According to r2SCAN+rVV10 shifted to the HSE06 gap, CaPb$_{2}$O$_{2}$Br$_{2}$ (C2/m, monoclinic) has a static refractive index n(0) of 2.11, an ε$_{inf}$ of 4.45, an index of refraction at 589 nm of 2.19, a birefringence Δn at long wavelengths of 0.068, a refractive-index anisotropy at 589 nm of 0.071 and an Abbe's number of 19.
According to r2SCAN shifted to the HSE06 gap, LaIn(PO$_{4}$)$_{2}$ (P$\bar{3}$, trigonal) has a static refractive index n(0) of 1.71, an ε$_{inf}$ of 2.93, an index of refraction at 589 nm of 1.73, a birefringence Δn at long wavelengths of 0.036, a refractive-index anisotropy at 589 nm of 0.037 and an Abbe's number of 64.
At the r2SCAN+U shifted to the HSE06 gap level, FeScTeO$_{6}$ (P4$_{2}$nm, tetragonal) shows a static refractive index n(0) of 2.05, an ε$_{inf}$ of 4.22, an index of refraction at 589 nm of 2.12, a birefringence Δn at long wavelengths of 0.104, a refractive-index anisotropy at 589 nm of 0.108 and an Abbe's number of 23.
At the r2SCAN shifted to the HSE06 gap level, K$_{2}$Ce(PO$_{4}$)$_{2}$ (P2$_{1}$/c, monoclinic) shows a static refractive index n(0) of 1.83, an ε$_{inf}$ of 3.36, an index of refraction at 589 nm of 1.93, a birefringence Δn at long wavelengths of 0.057, a refractive-index anisotropy at 589 nm of 0.080 and an Abbe's number of 8.6.
At the r2SCAN+rVV10 shifted to the HSE06 gap level, HfNCl (R$\bar{3}$m, rhombohedral) shows a static refractive index n(0) of 2.25, an ε$_{inf}$ of 5.05, an index of refraction at 589 nm of 2.31, a birefringence Δn at long wavelengths of 0.084, a refractive-index anisotropy at 589 nm of 0.097 and an Abbe's number of 28.
At the r2SCAN shifted to the HSE06 gap + spin-orbit coupling level, Fr$_{2}$AgBiCl$_{6}$ (Fm$\bar{3}$m, cubic) shows a static refractive index n(0) of 2.06, an ε$_{inf}$ of 4.23, an index of refraction at 589 nm of 2.22, an E$_{onset}$ (direct absorption, α = 1/μm) of 2.85 eV, a theoretical absorption edge offset above E$_{g}$ of 0.50 eV and an E$_{onset}$ (direct absorption, α = 10/μm) of 2.95 eV.
At the r2SCAN shifted to the HSE06 gap level, NH$_{4}$FrF$_{2}$ (Pnma, orthorhombic) shows a static refractive index n(0) of 1.50, an ε$_{inf}$ of 2.24, an index of refraction at 589 nm of 1.51, a birefringence Δn at long wavelengths of 0.012, a refractive-index anisotropy at 589 nm of 0.013 and an Abbe's number of 80.
At the r2SCAN shifted to the HSE06 gap level, NaLi3Si6 (Pnma) shows a static refractive index n(0) of 3.72, an ε$_{inf}$ of 13.8, an index of refraction at 589 nm of 4.73, a birefringence Δn at long wavelengths of 0.185, a refractive-index anisotropy at 589 nm of 0.323 and an E$_{onset}$ (direct absorption, α = 1/μm) of 1.38 eV.
At the r2SCAN shifted to the HSE06 gap level, Na$_{3}$Th$_{2}$NpN$_{6}$ (C2/m, monoclinic) shows a static refractive index n(0) of 2.49, an ε$_{inf}$ of 6.19, an index of refraction at 589 nm of 2.69, a birefringence Δn at long wavelengths of 0.437, a refractive-index anisotropy at 589 nm of 0.518 and an E$_{onset}$ (direct absorption, α = 1/μm) of 2.59 eV.
According to r2SCAN shifted to the HSE06 gap, Ba$_{2}$GdCu$_{5}$S$_{6}$ (C2/m, monoclinic) has a static refractive index n(0) of 2.61, an ε$_{inf}$ of 6.81, an index of refraction at 589 nm of 2.86, a birefringence Δn at long wavelengths of 0.101, a refractive-index anisotropy at 589 nm of 0.110 and an E$_{onset}$ (direct absorption, α = 1/μm) of 2.39 eV.
According to r2SCAN shifted to the HSE06 gap, schaurteite (Ca$_{3}$Ge(SO$_{4}$)$_{2}$(OH)$_{6}$·3H$_{2}$O) has a static refractive index n(0) of 1.58, an ε$_{inf}$ of 2.50, an index of refraction at 589 nm of 1.59, a birefringence Δn at long wavelengths of 0.022, a refractive-index anisotropy at 589 nm of 0.022 and an Abbe's number of 79. As measured, Ca3Ge(SO4)2(OH)6(H2O)3 (schaurteite) has a refractive index of 1.569 (at 589 nm).
According to r2SCAN+U shifted to the HSE06 gap, PbFeO(BO3) (Pnma) has a static refractive index n(0) of 2.10, an ε$_{inf}$ of 4.39, an index of refraction at 589 nm of 2.18, a birefringence Δn at long wavelengths of 0.145, a refractive-index anisotropy at 589 nm of 0.172 and an Abbe's number of 16.
At the r2SCAN+rVV10 shifted to the HSE06 gap level, C$_{4}$H$_{13}$Cl$_{2}$N$_{5}$O$_{2}$ (C2/c, monoclinic) shows a static refractive index n(0) of 1.69, an ε$_{inf}$ of 2.87, an index of refraction at 589 nm of 1.73, a birefringence Δn at long wavelengths of 0.308, a refractive-index anisotropy at 589 nm of 0.353 and an Abbe's number of 27.
According to r2SCAN shifted to the HSE06 gap, Pb$_{2}$CrO$_{4}$(TeO$_{3}$) (P2$_{1}$/c, monoclinic) has a static refractive index n(0) of 2.20, an ε$_{inf}$ of 4.84, an index of refraction at 589 nm of 2.30, a birefringence Δn at long wavelengths of 0.048, a refractive-index anisotropy at 589 nm of 0.044 and an Abbe's number of 14.
At the r2SCAN shifted to the HSE06 gap level, CsAcF$_{4}$ (P4/mmm, tetragonal) shows a static refractive index n(0) of 1.51, an ε$_{inf}$ of 2.29, an index of refraction at 589 nm of 1.52, a birefringence Δn at long wavelengths of 0.007, a refractive-index anisotropy at 589 nm of 0.008 and an Abbe's number of 91.
At the r2SCAN+rVV10 shifted to the HSE06 gap level, 2H-WSe2 (P63/mmc) shows a static refractive index n(0) of 3.44, an ε$_{inf}$ of 11.9, an index of refraction at 589 nm of 4.30, a birefringence Δn at long wavelengths of 0.666, a refractive-index anisotropy at 589 nm of 1.517 and an E$_{onset}$ (direct absorption, α = 1/μm) of 1.94 eV. As measured, it has a refractive index of 4.5 and a size of the birefringence of 1.34 (layered, uniaxial, at 1550 nm, optically negative, spectroscopic ellipsometry).